As measured, SrAuBi (P63/mmc) has a volume of 28.80 Å³/atom (diffraction). According to PET-MAD-S 1.6 (machine-learned potential), SrAuBi (space group R3m) has a volume of 31.0 Å³/atom.
According to r2SCAN+D3(BJ), C22H8S6 (space group P-1) has a longest distance from H to its first shell of neighbours of 1.083 Å.
At the HSE06+D3 level, C18H8N4O2 (space group C2/m) (at 1 GPa) (remark: doubtful) shows an electron effective mass of 1.30 m_e.
According to r²SCAN, Mg2Pb5Se2Te5 (space group R3m) has a volume of 39.7 Å³/atom.
At the r²SCAN level, PtPdY3La2 (space group P-1) (+0.75% biaxial strain in the (001) plane) shows a longest distance from Y to its first shell of neighbours of 3.008 Å and a strain normal to the (001) plane of -0.790 %.
As measured, SnV3 (Pm-3n) has a formation enthalpy of -66.9 kJ/mol (cubic, 298 K). At the PBEsol level, A15 SnV3 shows a formation energy of -0.11 eV/atom.
According to rVV10, C10H10Br4 (space group P21/c) (at 2 GPa) (remark: without LO-TO splitting) has a highest zone-center phonon of 3119 cm-1.
At the r²SCAN level, In5RhSc (space group P4/mmm) (-0.5% uniaxial strain along [100]) shows a lattice constant c of 7.318 Å, a density of 7.858 g/cm³, a mean distance to the nearest neighbour of 2.847 Å, a shortest distance from In to its first shell of neighbours of 2.727 Å, a longest distance from In to its first shell of neighbours of 3.229 Å and a mean transverse strain of 0.129 %.